First-principles data

Compound; Space group; System; Functional; Remark; Result; observed
TiRh; P4/mmm; -1.5% uniaxial strain along [001]; DFT (r2SCAN); -; "unit cell dimension a 2.970 Å; cell parameter along the c axis 3.342 Å; density 8.492 g/cm^3; mean distance to the closest neighbouring atom 2.684 Å; distance from rhodium to the closest atom in its first coordination shell 2.684 Å; longest center-to-vertex distance in the Rh coordination polyhedron 2.970 Å"; "unstrained TiRh (P4/mmm): a = 2.951, c = 3.354 Å (diffraction); unstrained TiRh (phase not stated): density 8.31 g/cm³"
ordered TiIn0.5Al0.5; P4/mmm; +1.6% biaxial strain in the (100) plane; hybrid DFT (HSE06); -; volume per atom 17.8 Å3/atom; -
manganese aluminum boride MAB phase; -; -2.4% biaxial strain in the (100) plane; HISS; doubtful; "energy relative to the unstrained structure 13.71 meV per atom; average in-plane stress (tensile positive) -11.13 GPa"; -
Au4In; I4/m; -; DFT (PBEsol); -; softest optical mode frequency at q = 0 (negative if unstable) 57.47 cm⁻¹; -
BeHg3S4; R3m; -; DFT (PBEsol); -; enthalpy of formation -0.29 eV/atom; -
Cu2Pd5; C2/m; -; MACE-MPA-0 (machine-learned potential); -; softest optical mode frequency at q = 0 (negative if unstable) 89.42 cm⁻¹; -
ordered Ta0.5Nb0.5N; Pmma; -; TM; -; DOS near E_F (about ±0.2 eV) 0.182 states/eV per atom; -
TiGe3; Cmcm; -; WC; -; DOS near E_F (about ±0.2 eV) 0.398 states/eV per atom; -
YGeNO2; I212121; -; DSH; -; theoretical band-gap energy 2.68 eV; -
Ge2Sn2S5Se3; P3m1; at 2 GPa; SCAN+rVV10; -; volume per atom 21.5 Å3/atom; -
Li2TlNbO4; I-42m; -; GW (G₀W₀@PBEsol); -; theoretical lowest direct band-gap energy E_dir 4.553 eV; -
Ta3V3N10; Amm2; +0.5% biaxial strain in the (001) plane; DFT (r2SCAN); -; "longest center-to-vertex distance in the Ta coordination polyhedron 2.161 Å; lattice strain perpendicular to the (001) planes -0.405 %"; -